Simulation summary

When NiAl6TiO12 in P-1 is calculated with DFT-r2SCAN, the volume is 8.9 Å³/atom.
When Nb35ReN18 in Cm is calculated with DFT-r2SCAN, the volume is 13.4 Å³/atom.
When triclinic GdGaAl22Ge6O48 in P1, #1 is calculated with DFT-r2SCAN, the volume is 10.0 Å³/atom.
When orthorhombic Pd2Cd3 intermetallic in Immm, #71 is calculated with r2SCAN+rVV10, the volume is 17.4 Å³/atom.
When HfZrO4 in P21/c is calculated with DFT-r2SCAN, the volume is 11.2 Å³/atom.
We ran DFT-r2SCAN on monoclinic SrCa2Ni3Ir3 intermetallic in P2, #3 and found that its volume is 16.8 Å³/atom.
When rhombohedral CmBN2 in R-3c, #167 is calculated with DFT-r2SCAN, the volume is 11.9 Å³/atom.
We ran DFT-r2SCAN on rhombohedral nickel titanium oxide (Ni7Ti9O24) in R3, #146 and found that its volume is 10.2 Å³/atom.
When orthorhombic copper magnesium oxide (CuMg4O5) in Pnnm, #58 is calculated with DFT-r2SCAN, the volume is 9.4 Å³/atom.
We ran DFT-r2SCAN on La3Pd4Zn7 in C2/m and found that its volume is 19.1 Å³/atom.
We ran DFT-r2SCAN on Al4SiC4 in Pmmn and found that its volume is 11.1 Å³/atom. As measured, Al4SiC4 (P63mc) has a volume of 11.20 Å³/atom (298 K, diffraction).
We ran r2SCAN+rVV10 on orthorhombic lithium calcium antimonide (LiCaSb) in Pnma, #62 and found that its volume is 24.3 Å³/atom.